crystal, symmetry, system, method, remark, result, expt.
Ge4Si5C3, P3m1, at 2 GPa, r2SCAN+D3(BJ), doubtful, density of states within about 0.4 eV of the Fermi energy 0.124 states/eV per atom, -
S, C2/m, -, PBEsol, -, D_calc 3.149 g/cm3; nearest-neighbor distance averaged over all atoms 2.361 Å; lattice constant a 6.263 Å; unit-cell parameter b 3.447 Å; cell parameter along the c axis 4.707 Å; angle between the a and c axes of the conventional cell 93.51 °, "S (phase not stated): density 2 g/cm³ (293 K, roll sulfur)"
YScAl2N4, Pmm2, -, r2SCAN+rVV10, -, average electron effective mass 0.37 mₑ, -
HfTe2, P-3m1, external pressure of 2 GPa, PBE+D3(BJ), -, product of resistivity and electron mean free path in the ab plane 20.75 10⁻¹⁶ Ω m²; product of resistivity and electron mean free path along the c direction 64.16 10⁻¹⁶ Ω m², -
RbMo2O6, Fd-3m, -, PW91, doubtful: it includes the strain energy of another functional's geometry, formation energy from the elements -2.08 eV per atom, -
TiTa2NbO8, Immm, +1% uniaxial strain along [100], r2SCAN, -, distance from niobium to the furthest atom in its first coordination sphere 2.056 Å; mean lateral strain ε_lat -0.357 %, -
ordered W0.75Mo0.25O3, Amm2, +1.2% [010] uniaxial strain, r2SCAN, -, distance from oxygen to the furthest atom in its first coordination sphere 1.905 Å; mean lateral strain ε_lat -0.446 %, -
ZrSiC2, P3m1, -, r2SCAN, doubtful, directionally averaged hole effective mass (harmonic mean) 1.151 mₑ, -
ZnGeAs2, R3m, -, LDA, -, density of states within about 0.2 eV of the Fermi energy 0.168 states/eV per atom; mean Fermi speed 4.723 10⁵ m/s, -
GaTe, -, "two-dimensional crystal, -2.4% in-plane biaxial strain", PBE, -, electron affinity (EA) 3.76 eV, -
Hf2ZrNbO8, Pmm2, +0.8% (001) biaxial strain, PBEsol, -, lattice constant a 3.590 Å; unit-cell parameter b 7.178 Å; cell parameter along the c axis 5.083 Å; D_calc 8.482 g/cm3; nearest-neighbor distance averaged over all atoms 2.064 Å; shortest Nb–X distance (X in the first shell) 2.038 Å, -
Pt5SbSi, P4/mmm, -, PBEsol, doubtful: it includes the strain energy of another functional's geometry, formation energy from the elements -0.36 eV per atom, -
LiCrAsBr, P3m1, -, PBEsol+U, without LO-TO splitting, highest Γ-point phonon frequency 313 1/cm, -
EuRhIn, Pnma, -, PBE+U, -, largest local spin magnetic moment μ_spin 6.730 μ_B, -
CdZn2O3, Cm, +0.75% [100] uniaxial strain, PBE, -, average volume per atom 13.8 Å³ per atom, -
tetragonal AgI, P4/nmm, -, GFN1-xTB (tight binding), doubtful: it relaxed to a cell whose proportions differ from the given one's by over 8%; without LO-TO splitting, highest Γ-point phonon frequency 136 1/cm, "AgI (P63mc): highest zone-centre phonon 112 cm⁻¹ (nanostructure, Raman scattering)"
1T-PtSe2, P-3m1, -, LDA, -, formation energy from the elements -0.43 eV per atom, -
AlNbN2Br2, Pm, -0.5% biaxial strain in the (100) plane, PBE0@PBE, -, theoretical min. direct gap 3.980 eV, -
ordered Al0.75In0.25N, Pm-3m, external pressure of 3 GPa, PBE, -, mean electronic dielectric constant ε_∞ 5.883, -
BaMnSb2, I-4m2, external pressure of 8 GPa, PBEsol0, -, magnetic moment per atom 0.00 μB per atom, -
zinc blende AlAs, -, "uniaxially strained by +1.5% along [111], zero transverse strain", PBE, -, "directionally averaged hole effective mass (harmonic mean) 0.218 mₑ; ΔE vs. the undeformed cell 2.176 meV/atom; uniaxial stress (+ tensile, − compressive) 1.974 GPa", -
TiVP2, Imm2, +0.8% (010) biaxial strain, PBEsol, doubtful: the smearing may have much effect on the result, magnetic moment per atom 0.00 μB per atom, -
NbWMo2, Fm-3m, -, PBE, -, formation energy from the elements -0.11 eV per atom, -
TaCo2Al, P4/mmm, non-spin-polarized, PBE, doubtful: it includes the strain energy of another functional's geometry, ΔE vs. the FM-initialized calculation 22.23 meV per Co atom, -
CdZn2OTe2, Cm, -, r2SCAN, -, average volume per atom 23.3 Å³ per atom, -
Cd4S3Se, Pmm2, -0.8% biaxial strain in the (001) plane, PBEsol, -, "ΔE vs. the undeformed cell 0.590 meV/atom; average in-plane normal stress (+ tensile, − compressive) -0.382 GPa", -
monoclinic ZrO2, -, -, HSE06, -, theoretical E_gap 5.22 eV, band gap 5.5 eV
Sn3Se2Te, P-3m1, -0.75% (0001) biaxial strain, PBE, -, average volume per atom 29.1 Å³ per atom, -
Pb2HfRuO6, I4/m, +2.4% biaxial strain in the (110) plane, PBE, -, density of states within about 0.2 eV of the Fermi energy 0.291 states/eV per atom; spin polarization near the Fermi level -97.50 %; largest local spin magnetic moment μ_spin 1.032 μ_B, -
rock salt LaAs, Fm-3m, +0.5% [111] uniaxial strain, PBEsol, -, lattice constant a 6.114 Å; D_calc 6.215 g/cm3; nearest-neighbor distance averaged over all atoms 3.057 Å; shortest La–X distance (X in the first shell) 3.057 Å; distance from lanthanum to the furthest atom in its first coordination sphere 3.057 Å; mean lateral strain ε_lat -0.161 %, "unstrained LaAs (NaCl type (B1), Fm-3m): a = 6.13 Å"
Sn2SSe, Pmn21, -, rev-vdW-DF2, -, lattice constant a 4.113 Å; unit-cell parameter b 11.52 Å; cell parameter along the c axis 4.395 Å; D_calc 5.555 g/cm3; nearest-neighbor distance averaged over all atoms 2.712 Å; shortest S–X distance (X in the first shell) 2.637 Å, -
MnP-type PtGe, Pnma, +2.25% (001) biaxial strain, rSCAN, -, density of states within about 0.2 eV of the Fermi energy 0.229 states/eV per atom, -